Simulation summary

We ran HISS on monoclinic Zn2SiF8 (010) (C2/m) (9.7 Å thick layer) and found that its computed bandgap is 7.3 eV.
We ran DSH on monoclinic CsGaS3 (P21/c) and found that its computed largest energy gap near the Fermi level is 5.019 eV and its computed E_gap (HOMO-LUMO) is 5.019 eV. In experiments on CsGaS3 (P21/c), the band gap is 2.78 eV (powder, optical absorption edge).
When a Pb_Al center in tetragonal CuAlTe2 (I-42d) (1-in-8 replacement) is calculated with DFT (PBEsol), the substitution energy is 1.3 eV.
We ran optB88-vdW on tetragonal Sc3RhGa2 (110) (P4/mmm) (9.3 Å thick layer) and found that its DOS near EF (about ±0.2 eV) is 0.760 states/eV per atom.
When a neutral V_S center (site 2 of 2) in rhombohedral Y8C3NS4 (R-3m) (32-atom supercell) is calculated with r2SCAN meta-GGA, the avg. 1NN radial relaxation around the defect (+ outward, − inward) is -0.007 Å and the maximum atomic displacement in the host lattice is 0.039 Å.
We ran r2SCAN meta-GGA on a (110)-oriented film of TaPt5 (~14 Å thick ({311} of the parent cubic lattice), outermost Pt replaced by Pd) and found that its work function φ is 4.8 eV.
We ran SevenNet-0 (machine-learned potential) on tetragonal MgBePb2P4 (I-4) and found that its arithmetic mean of the Voigt and Reuss shear moduli is 10.09 GPa, its aggregate Young's modulus Y (VRH) is 28.45 GPa, its second-order elastic constant C11 is 57.41 GPa, its second-order elastic constant C12 is 45.91 GPa, its second-order elastic constant C13 is 50.15 GPa and its second-order elastic constant C33 is 70.21 GPa.
When the (010) surface of BaAs3 (P21/c) (11.7 Å film) is calculated with r2SCAN meta-GGA, the mean nearest-neighbour distance is 2.645 Å, the film thickness t from the outermost nuclear positions is 11.65 Å and the minimum interatomic distance is 2.378 Å.
When a Fe_Mn center in trigonal Mn2Rh3Sb (P-3m1) (1-in-12 replacement) is calculated with DFT (PBEsol), the substitution energy is 0.6 eV.
We ran DFT (PBEsol) on Sn2BN (P21/m) and found that its V/N is 16 Å³/atom.
When a neutral As_i center in monoclinic In4Al3AsSb6 (Cm) (42-atom supercell) is calculated with r2SCAN meta-GGA (remark: doubtful), the M_tot per cell is 0.498 Bohr magnetons and the largest atomic spin magnetic moment is 0.060 Bohr magnetons.
We ran r2SCAN meta-GGA on monoclinic Mg2MnCl6 (C2/m) and found that its largest atomic spin magnetic moment is 4.561 Bohr magnetons.
When a neutral V_C center (site 2 of 3) in rhombohedral ordered Ta0.2Nb0.8C (R-3m) (40-atom supercell) is calculated with r2SCAN meta-GGA, the avg. 1NN radial relaxation around the defect (+ outward, − inward) is 0.058 Å and the maximum atomic displacement in the host lattice is 0.058 Å.
When the (100) surface of SrAuCuGe2 (I-4m2) (4.3 Å film) is calculated with HSE06 hybrid DFT, the DOS near EF (about ±0.2 eV) is 0.542 states/eV per atom.
When a Ge_Ga center in tetragonal PdNiGa (P4/nmm) (1-in-8 replacement) is calculated with optB88-vdW (remark: doubtful: it includes the strain energy of another functional's geometry), the substitution energy is 0.0 eV.
When a Nb_Ta center (next to 5 Ta and 3 W) in rhombohedral Ta4W3 (R-3m) (1-in-16 replacement) is calculated with HSE06 hybrid DFT, the DOS near EF (about ±0.4 eV) is 0.690 states/eV per atom.